Task: estimate the DFT-HSE06 result for the ScNi2B2C(100) surface (I4/mmm, No. 139) (8.4 Å film).
Answer: work function 4.2 eV

Q: What does DFT-HSE06 give for tin at the gallium position (Sn_Ga) (site 2 of 3) in Ca2Au3Ga4Al (C222, No. 21) (1 in 12)?
A: The density of states within about 0.4 eV of the Fermi level is 0.335 states/eV per atom.

Q: What does PET-OMAD-S (machine-learned potential) give for a neutral tantalum-on-tungsten antisite defect (Ta_W) in TaWMoSi6 (I4mm, No. 107) (36-atom cell, from the pure elements)?
A: The formation energy is -0.1 eV.

Task: estimate the DFT-r2SCAN result for a neutral sulfur vacancy defect (Vac_S) (site 1 of 3) in a sheet of Hf2PtS3Se3 (27-atom cell, from the pure elements).
Answer: formation energy 2.0 eV

Task: estimate the SG4 result for ordered ScHf0.75Zr0.25N2 (R-3m, No. 166).
Answer: density of states within about 0.4 eV of the Fermi level 0.228 states/eV per atom

Q: What does BEEF-vdW give for Fe2CoPt9 (P4/mmm, No. 123) (remark: not the ground state)?
A: The density of states within about 0.4 eV of the Fermi level is 1.116 states/eV per atom, the spin polarisation near the Fermi level is -39.22 % and the largest spin moment on one atom is 3.215 μB.

Task: estimate the DFT-PBEsol result for ordered NbAs0.125P0.875 (Amm2, No. 38).
Answer: density of states within about 0.4 eV of the Fermi level 0.269 states/eV per atom

Q: What does HISS give for the (0001) surface of Pt2Te (P63/mmc) (4.3 Å film)?
A: The calculated band gap is 0.0 eV.

Q: What does MS-PBEl give for YbVO4 (I41/amd, No. 141) (remark: 4f levels left out)?
A: The calculated band gap is 3.3 eV.
Measurements on it find an optical gap of 3.79 eV (at an unstated temperature, by optical absorption, on a single crystal).

Task: estimate the HISS result for the FeBi2F8(100) surface (C2/m, No. 12) (9.3 Å film) (remark: doubtful: it includes the strain energy of another functional's geometry).
Answer: surface energy 0.8 J/m2

Task: estimate the DFT-r2SCAN result for the TiTa2Ge2(100) surface (P4/mbm, No. 127) (13.4 Å film).
Answer: surface energy 2.5 J/m2

Q: What does DFT-r2SCAN give for the Sr2AgGa(110) surface (P4/mmm, No. 123) (13.5 Å film)?
A: The mean distance to the nearest neighbour is 3.261 Å, the distance between the film's outermost nuclei is 11.11 Å and the shortest distance between two atoms is 3.162 Å.

Q: What does DFT-PBEsol give for a neutral chlorine vacancy defect (Vac_Cl) in TlO3Cl (R3m, No. 160) (35-atom cell, from the pure elements) (remark: doubtful: the cell's symmetry or starting geometry may have kept it from a lower structure)?
A: The formation energy is 4.6 eV.

Q: What does DFT-HSE06 give for the MgY3Pd2CuAl2(110) surface (Amm2, No. 38) (7.5 Å film)?
A: The density of states within about 0.2 eV of the Fermi level is 0.484 states/eV per atom.

Task: estimate the DFT-PBEsol result for a neutral zinc-on-nitrogen antisite defect (Zn_N) (next to 4 Li, 3 Mg and 1 Zn) in ordered LiMg0.5Zn0.5N (R3m, No. 160) (24-atom cell, from the pure elements) (remark: doubtful).
Answer: formation energy 6.7 eV

Task: estimate the DFT-r2SCAN result for the MgAgBi(001) surface (P4/nmm, No. 129) (20.6 Å film).
Answer: mean distance to the nearest neighbour 2.949 Å, distance between the film's outermost nuclei 17.95 Å and shortest distance between two atoms 2.883 Å

Q: What does DFT-HSE06 give for In substituting for Mg in MgCN2 (P63/mmc) (1 in 18) (remark: doubtful: it includes the strain energy of another functional's geometry)?
A: The substitution energy is 4.6 eV.

Task: estimate the HSE12s result for TaNbCAs (P-6m2, No. 187).
Answer: density of states within about 0.4 eV of the Fermi level 0.280 states/eV per atom

Task: estimate the DFT-PBEsol result for ordered CdS0.75Se0.25 (C2/m, No. 12).
Answer: density of states within about 0.2 eV of the Fermi level 0.145 states/eV per atom

Task: estimate the DFT-HSE06 result for nickel at the aluminum position (Ni_Al) in zinc blende AlN (1 in 27).
Answer: calculated gap between filled and empty levels 2.686 eV, net spin moment of the cell 3 μB and largest spin moment on one atom 1.880 μB

Q: What does r2SCAN+D3(BJ) give for ordered Si0.75Ge0.25S (Cm, No. 8)?
A: The density is 2.627 g/cm³, the mean distance to the nearest neighbour is 2.158 Å, the lattice constant a is 6.678 Å, the lattice constant b is 7.956 Å, the lattice constant c is 6.986 Å and the β of the conventional cell is 103.8 °.

Q: What does DFT-HSE06 give for a (11-20) film of YTlGeBr6 (about 14 Å thick (on the ordered crystal's own axes))?
A: The ionization potential is 6.9 eV.

Task: estimate the DFT-HSE06 result for LuSc3C2F4 (Cm, No. 8).
Answer: elastic Debye temperature 409.7 K

Q: What does vdW-DF-cx give for the (110) surface of WRu2Al (Fm-3m) (6.4 Å film)?
A: The work function is 4.9 eV.

Q: What does rev-vdW-DF2 give for vanadium at the tungsten position (next to 6 Te) in ordered W0.5Mo0.5Se0.5Te1.5 (P-6m2, No. 187) (1 in 6)?
A: The substitution energy is -0.5 eV.

Task: estimate the r2SCAN+rVV10 result for a neutral oxygen vacancy defect (Vac_O) (site 2 of 4) in Li3AlGa2O6 (Cm, No. 8) (36-atom cell, from the pure elements).
Answer: formation energy 3.4 eV

Q: What does DFT-HSE06 give for Al6N4AsP (Cm)?
A: The calculated band gap is 3.1 eV.

Q: What does vdW-DF3-opt1 give for the Ti3MoRh2(110) surface (P4/mmm, No. 123) (6.6 Å film) (remark: doubtful: it includes the strain energy of another functional's geometry)?
A: The surface energy is 2.4 J/m2.

Q: What does DD-RSH-CAM give for cubic ZnS?
A: The calculated widest gap near the Fermi level is 4.150 eV and the calculated gap between filled and empty levels is 4.150 eV.
Experiment gives it a band gap of 3.6 eV (sphalerite).

Task: estimate the SG4 result for a neutral zirconium vacancy defect (Vac_Zr) (site 2 of 3) in ordered Zr0.75Ti0.25As (P3m1, No. 156) (32-atom cell).
Answer: density of states within about 0.4 eV of the Fermi level 0.431 states/eV per atom

Task: estimate the DFT-r2SCAN result for β-Y2Si2O7 (C2/m).
Answer: volume 13 Å³/atom
Measurements on it find a volume of 12.91 Å³/atom (100 K, diffraction).

Task: estimate the DFT-PBEsol result for Nb substituting for Pu in SrPuO4 (R-3m) (1 in 4).
Answer: substitution energy 1.7 eV